Simulation summary

Task: estimate the DFT-PBEsol result for LaBiAl2O6 (I-42m).
Answer: harmonic average of the effective mass of holes over crystal directions 1.202 mₑ

Q: What does PET-MAD-S 1.6 (machine-learned potential) give for RuSi2 (Fm-3m) (remark: without LO-TO splitting)?
A: The highest phonon wavenumber at q = 0 (without LO–TO splitting) is 255 1/cm.

Q: What does HSE06@PBE give for Sr2CaWO6 (Fm-3m) (at 2 GPa)?
A: The calculated direct gap E_g,dir is 4.746 eV.
Measurements on Sr2CaWO6 (double perovskite, P21/c) at ambient pressure find a band gap of 3.51 eV (powder, optical gap quoted from earlier work).

Task: estimate the DFT-PBE result for Mg2GeSnO6 (Cc) (+1% biaxial strain in the (100) plane) (remark: doubtful).
Answer: harmonic average of the effective mass of holes over crystal directions 5.585 mₑ

Q: What does r²SCAN+D3(BJ) give for In3GaSe2S2 (R3m) (+2.4% biaxial strain in the (0001) plane)?
A: The out-of-plane strain ε_⊥ for the (0001) orientation is -1.778 %.

Task: estimate the PBE+D3(BJ) result for ZrMoS4 (P-6m2).
Answer: second-order elastic constant C44 8.23 GPa and Poisson's ratio from the Hill-averaged bulk and shear moduli 0.302

Task: estimate the DFT-PBE result for Cu3Sn (Pmmn) (at 9 GPa).
Answer: DOS within ~0.2 eV of E_F 0.258 states/eV per atom

Q: What does PBE+D3(BJ) give for Bi2Sb2S3Te3 (Cm) (-1.5% uniaxial strain along [010])?
A: The unit-cell parameter a is 19.51 angstrom, the unit cell dimension b is 4.079 angstrom, the c-axis length is 7.195 angstrom, the density is 6.647 g/cc, the ⟨d_NN⟩ is 2.822 angstrom and the minimum first-shell coordination distance d_min of Bi is 2.733 angstrom.

Task: estimate the rVV10 result for Ta2NbCN2 (Pm).
Answer: calculated band-gap energy 0.00 eV

Task: estimate the DFT-r2SCAN result for CdTiO3 (R3c).
Answer: bulk modulus 150 GPa
Experimentally, CdTiO3 (phase not stated) has a bulk modulus of 214 GPa.

Task: estimate the HSEsol result for Sr2TiSnO6 (Amm2) (on the lattice of Ba2TiSnO6).
Answer: calculated band-gap energy 3.77 eV

Q: What does SCAN give for AlN (Fm-3m)?
A: The formation energy is -1.55 eV per atom.
In experiments on AlN (P63mc), the formation enthalpy is -318 kJ/mol (298.15 K).

Task: estimate the revTPSS result for MgZnO2 (R-3m) (R-3m order with 38% unlike pairs) (remark: doubtful: it includes the strain energy of another functional's geometry).
Answer: E_rel (reference: R-3m ordering, 25% unlike pairs) -0.573 meV/atom

Q: What does PBEsol+D3(BJ) give for SnO (Pmn21) (+1% uniaxial strain along [001]) (remark: doubtful: it relaxed to a cell whose proportions differ from the given one's by over 8%)?
A: The strain energy E_s is 0.232 meV/atom and the uniaxial stress (+ tensile, − compressive) is 0.425 GPa.

Task: estimate the optB86b-vdW result for GaIn2N2As (P3m1).
Answer: volume per atom 18.0 Å^3/atom

Q: What does vdW-DF-cx give for MgSnO3 (R3m) (remark: doubtful: it includes the strain energy of another functional's geometry)?
A: The formation energy is -1.72 eV per atom.

Q: What does DFT-r2SCAN give for HfZrO4 (Pmmn) (+1.5% biaxial strain in the (001) plane)?
A: The strain energy E_s is 8.782 meV/atom and the half-trace of the in-plane stress tensor (compression negative) is 8.650 GPa.

Q: What does DFT (LDA) give for In5N2As3 (C2) (-0.5% biaxial strain in the (001) plane)?
A: The strain energy E_s is 0.417 meV/atom and the half-trace of the in-plane stress tensor (compression negative) is -0.626 GPa.

Q: What does DFT-PBEsol give for Ti2CoCu (P4mm)?
A: The c-axis Drude plasma frequency is 3.472 eV, the direction-averaged ρλ is 11.13 10⁻¹⁶ Ω m², the basal-plane ρλ is 11.69 10⁻¹⁶ Ω m² and the c-axis resistivity scaling figure of merit (ρ_0λ) is 10.18 10⁻¹⁶ Ω m².

Task: estimate the HSEsol result for an atomically thin sheet of HfVS4.
Answer: calculated band-gap energy 0.00 eV

Q: What does DFT (LDA) give for ZnSnP2 (Aem2)?
A: The ΔE vs. I-42d order is 26.39 meV/atom.

Q: What does DFT-r2SCAN give for HfRu2IrO8 (Pmmm) (+3% biaxial strain in the (100) plane)?
A: The DOS within ~0.4 eV of E_F is 0.587 states/eV per atom.

Q: What does PET-OMAD-S (machine-learned potential) give for Ga2PSb (P-4m2)?
A: The second-order elastic constant C44 is 43.67 GPa, the Poisson's ratio from the Hill-averaged bulk and shear moduli is 0.264, the hardness (Vickers, empirical estimate) is 5.159 GPa, the polycrystalline longitudinal sound velocity is 4.595 km/s, the transverse acoustic velocity v_T in polycrystalline form is 2.600 km/s and the Debye temperature Θ_D from the average sound velocity is 298.5 K.

Q: What does PET-OMAD-S (machine-learned potential) give for cubic BaZrO3 (Pm-3m)?
A: The polycrystalline longitudinal sound velocity is 6.635 km/s, the transverse acoustic velocity v_T in polycrystalline form is 3.842 km/s and the Debye temperature Θ_D from the average sound velocity is 519.0 K.
Measurements on it find a Debye temperature of 544 K (from elastic constants, ultrasonic pulse echo).

Task: estimate the DFT-PBEsol result for In3GaSe4 (I422) (+2.4% biaxial strain in the (110) plane).
Answer: out-of-plane strain ε_⊥ for the (110) orientation -1.655 %

Q: What does DFT-PBE give for Al4C2Si (R3m)?
A: The volume per atom is 14.1 Å^3/atom.

Q: What does DFT-HSE06 give for Ba2AsVO6 (Amm2)?
A: The calculated band-gap energy is 0.00 eV.

Q: What does DFT-PBEsol give for Cr2AlB2 (Cmmm)?
A: The density is 5.484 g/cc, the ⟨d_NN⟩ is 2.009 angstrom, the unit-cell parameter a is 2.902 angstrom, the unit cell dimension b is 10.98 angstrom, the c-axis length is 2.901 angstrom and the ⟨d⟩ from the Cr site to its 6 NNs is 2.152 angstrom.
When it is measured, a = 2.939, b = 11.06, c = 2.971 Å (powder X-ray diffraction, on the paper's own axes).

Task: estimate the PBE+D3(BJ) result for PtNbSe2Te2 (P3m1).
Answer: volume per atom 22.8 Å^3/atom

Task: estimate the GFN1-xTB (tight binding) result for SnGeSi8C10 (Pm) (+3.6% shear strain between [001] and [010]).
Answer: calculated direct gap E_g,dir 2.059 eV

Q: What does DFT-PBE give for 3R-CaSi2 (R-3m)?
A: The DOS within ~0.2 eV of E_F is 0.231 states/eV per atom and the mean Fermi velocity ⟨v_F⟩ is 4.037 10⁵ m/s.

Task: estimate the DFT-PBE result for YSc2InN4 (I-4m2) (-2% biaxial strain in the (001) plane).
Answer: unit-cell parameter a 4.585 angstrom, c-axis length 9.476 angstrom, density 5.828 g/cc, ⟨d_NN⟩ 2.270 angstrom, minimum first-shell coordination distance d_min of Y 2.297 angstrom and maximum first-shell Y–neighbour separation r_max 2.449 angstrom